First-principles data

crystal & space group & case & theory & theoretical band-gap energy [eV] & measured \\
\hline
Ni & Fm-3m & - & RPBE & 0.00 & band gap 0 eV (a metal, no gap) \\
Cd5S2Se2Te & I-4m2, No. 119 & - & r2SCAN+rVV10 & 0.87 & - \\
2H-MoTe2 & P63/mmc & sheet, 2 layers & HSE06@PBE & 1.31 & MoTe2 (P63/mmc): optical gap 1.1 eV (monolayer, direct) \\
MgCd4S4Te & I-4m2, No. 119 & - & HSE06 & 1.48 & - \\
low quartz (silica) & - & (0001) surface, 11.0 Å film & r2SCAN+rVV10 & 4.16 & bulk SiO2 (hexagonal, P3121): band gap 8.9 eV (direct) \\
InAlPAs & R3m, No. 160 & (11-20) surface, 8.1 Å film & HSE06 & 1.92 & - \\
In4GaSb5 & I-4m2, No. 119 & (100) surface, 9.3 Å film & HSE06 & 1.17 & bulk Ga0.2In0.8Sb (alloy, F-43m): band gap 0.23 eV (polycrystal, 300 K, electrical and optical) \\
ZnCdSn2O6 & R3, No. 146 & - & PBEsol & 1.19 & - \\